DFT results

Crystal  Space group  System  Theory  Theoretical band gap [eV]  observed
SrCaCdS3  C2/c  -  DFT-LDA  2.01  -
Ga2AlBP4  P3m1  +3% biaxial strain in the (10-10) plane, other dimensions held  DSH  1.29  -
HfSH<sub>2</sub>  R3m  -  HSE06 hybrid DFT  1.03  -
BiSAt  P2<sub>1</sub>/m  [100] axis strained uniaxially by +4.5%  DFT (PBEsol)  1.35  -
Sr<sub>4</sub>P<sub>2</sub>BrI  R-3m  -  HSE06 hybrid DFT  2.36  -
AgCu<sub>2</sub>Sn  Amm2  -  HSE06 hybrid DFT  0.00  -
Ca<sub>2</sub>AuZn<sub>2</sub>  Immm  -  HSE06 hybrid DFT  0.00  -
Ni<sub>4</sub>InAl<sub>3</sub>  P4/mmm  -  DFT (PBEsol)  0.00  -
Ta<sub>2</sub>ZnAl  Amm2  -  r2SCAN+SOC  0.00  -
Mg<sub>4</sub>AsPN<sub>6</sub>  Cm  -  WC  3.05  -
Cs2AgBr  R3m  -  HSE06 hybrid DFT  1.77  -
yttrium orthotantalate  P4/nbm  -  HISS  6.78  YTaO4 (P2/c): band gap 5.1 eV (powder, absorption edge and luminescence excitation)